Calculated properties

## Au [Fm-3m], at 6 GPa
SevenNet-l3i5 (machine-learned potential) results
average volume per atom: 17.4 Å3/atom
observed: Au (Fm-3m) at ambient pressure: volume = 16.88 Å³/atom (293 K, diffraction)

## WReS2Se2 [P-6m2]
PBE+D3(BJ) results
average volume per atom: 18.2 Å3/atom

## Ni$_2$As$_2$S$_3$Se$_3$ [R3]
r2SCAN+rVV10 results
average volume per atom: 19.7 Å3/atom

## Na$_3$Sb [Pmm2], uniaxial strain ε = +2.4% along [010]
SevenNet-l3i5 (machine-learned potential) results
average volume per atom: 28.8 Å3/atom
observed: unstrained Na3Sb (P63/mmc): volume = 29.48 Å³/atom (diffraction)